Computed values

Experiment gives undoped AgSe2NbO7 (Cmcm) a band gap of 3.12 eV (powder, 295 K, diffuse reflectance). When a S_Se center in AgSe2NbO7 (Cmcm) (1 in 8) is calculated with DD-RSH-CAM, the calculated largest energy gap near the Fermi level is 4.106 eV and the calculated HOMO-LUMO gap is 4.106 eV.
We ran BEEF-vdW on a neutral Cl_i center in MnAgLi2Cl6 (P1) (30-atom cell) (remark: doubtful) and found that its calculated largest energy gap near the Fermi level is 0.270 eV.
We ran HSE06 on MgAlNO (Pca21) and found that its calculated largest energy gap near the Fermi level is 4.337 eV and its calculated HOMO-LUMO gap is 4.337 eV.
When VNiO4 (Imma) is calculated with M08-HX, the calculated largest energy gap near the Fermi level is 5.365 eV, the calculated HOMO-LUMO gap is 5.365 eV and the largest on-site spin moment is 0.937 μ_B.
We ran DD-PBE0 on a Ta_Hf center in HfY2O5 (C2/c) (1 in 4) and found that its calculated largest energy gap near the Fermi level is 4.234 eV, its calculated HOMO-LUMO gap is 2.448 eV, its total spin moment m_s of the cell is 1 μ_B and its largest on-site spin moment is 0.652 μ_B.
When CdHg4SSe4 (Imm2) is calculated with SCAN0, the calculated largest energy gap near the Fermi level is 0.595 eV and the calculated HOMO-LUMO gap is 0.595 eV.
Experimentally, MgMoO4 (C2/m) has an optical gap of 4.97 eV (the energy at which the edge's Urbach tails converge, from 100 to 500 K, by optical absorption, on a single crystal). When Te substituting for Mg (site 2 of 2) in β-MgMoO4 (C2/m) (1 in 8) is calculated with rVV10, the calculated largest energy gap near the Fermi level is 2.514 eV and the calculated HOMO-LUMO gap is 0.480 eV.
We ran HSE06 on CdSrRb2As2 (P-4m2) and found that its calculated largest energy gap near the Fermi level is 1.125 eV and its calculated HOMO-LUMO gap is 1.125 eV.
We ran HSEsol on S substituting for Cl in Cu2Te2O5Cl2 (P-4) (1 in 8) (remark: not the ground state) and found that its calculated largest energy gap near the Fermi level is 1.359 eV, its calculated HOMO-LUMO gap is 1.359 eV, its total spin moment m_s of the cell is 7 μ_B and its largest on-site spin moment is 0.728 μ_B.
We ran HSE06 on Li5HF4 (R-3m) and found that its calculated largest energy gap near the Fermi level is 6.495 eV and its calculated HOMO-LUMO gap is 6.495 eV.
As measured, undoped SnZnCu2Se4 (tetragonal, I-4) has a band gap of 1.0 eV. When a Fe_Cu center in SnZnCu2Se4 (I-42m) (1 in 10) is calculated with HSE06 (remark: doubtful: the moment doesn't fit the electron count, so bands are partly filled on this k-mesh), the calculated largest energy gap near the Fermi level is 0.512 eV, the calculated HOMO-LUMO gap is 0.000 eV, the total spin moment m_s of the cell is 3.75 μ_B and the largest on-site spin moment is 3.488 μ_B.
We ran HSE12 on a Lu_Ba center in CuBaP2O7 (P-1) (1 in 4) and found that its calculated largest energy gap near the Fermi level is 1.771 eV, its calculated HOMO-LUMO gap is 0.399 eV, its total spin moment m_s of the cell is 3 μ_B and its largest on-site spin moment is 0.819 μ_B.